Experiment gives Tl2TeI6 (P21/c) an optical gap of 1.47 eV (optical). Tl2TeI6 (space group P21/c) was studied in HSEsol, where its calculated direct band gap equals 2.26 eV.
In experiments on La2O2(SO4) (C2/c), the band gap is 5.3 eV (monoclinic). Within SCAN, La2O2(SO4) (space group C2/c) is found to have a calculated direct band gap of 5.57 eV.
PtAs2 (space group Pa-3) was studied in HSE06+D3, where its calculated direct band gap equals 1.56 eV.
kyawthuite (BiSbO4) (space group C2/c) was studied in PBE0, where its calculated direct band gap equals 5.14 eV.
ottemannite Sn2S3 (space group Pnma) was studied in B3LYP (remark: it relaxed far from the starting structure), where its calculated direct band gap equals 2.34 eV.
Within HSE06, Cr2Sr3O8 (space group R-3m) is found to have a calculated direct band gap of 2.35 eV.
Within RPBE, monoclinic VAg3O4 is found to have a calculated direct band gap of 1.67 eV.
Ho2Ba3P4S16 (space group Pbcn) (on the r2SCAN structure) was studied in DD-RSH-CAM (remark: 4f levels left out), where its calculated direct band gap equals 4.15 eV.
As measured, NdScO3 (Pnma) has a band gap of 5.52 eV (film, ellipsometry). Within LC-ωPBE, NdScO3 (space group Pnma) (on the r2SCAN structure) (remark: 4f levels left out) is found to have a calculated direct band gap of 11.71 eV.
Within G₀W₀@r2SCAN, plus r2SCAN's shift by spin-orbit coupling, CsLu7Se11 (space group Cmce) (on the r2SCAN+rVV10 structure) is found to have a calculated direct band gap of 2.82 eV.
As measured, Sn3HgCs2Se8 (P212121) has a band gap of 1.96 eV (orthorhombic). Within TASK, Sn3HgCs2Se8 (space group P212121) (on the r2SCAN+rVV10 structure) is found to have a calculated direct band gap of 2.00 eV.
2D layered perovskite Cs3Sb2I9 was studied in BEEF-vdW, where its calculated direct band gap equals 1.67 eV.